Computed values

With rev-vdW-DF2, we obtain for dizirconium carbide (R-3m) a cell volume per atom of 17.0 Å^3/atom. Calculations on hafnium monoboride (Pbam) with DFT (PBE) yield a cell volume per atom of 13.2 Å^3/atom. With HSE06 hybrid DFT, we obtain for stannous fluoride (P4_12_12) a cell volume per atom of 20.3 Å^3/atom. In experiments on SnF2 (P212121), the volume is 18.11 Å³/atom (diffraction). Calculations on Zn3N2 (Pn-3m) with HSE06 hybrid DFT yield a cell volume per atom of 11.8 Å^3/atom. Calculations on RbAg (Pm-3m) with r2SCAN meta-GGA yield a cell volume per atom of 38.1 Å^3/atom. Calculations on CsGaS2-mC16 (C2/c) with DFT (PBE) yield a cell volume per atom of 33.1 Å^3/atom. Experimentally, it has a volume of 30.83 Å³/atom (diffraction). Calculations on ThNbN2 (R-3m) with r2SCAN meta-GGA yield a cell volume per atom of 13.4 Å^3/atom. Calculations on LaRe4B4 (P42/n) with r2SCAN meta-GGA yield a cell volume per atom of 13.2 Å^3/atom.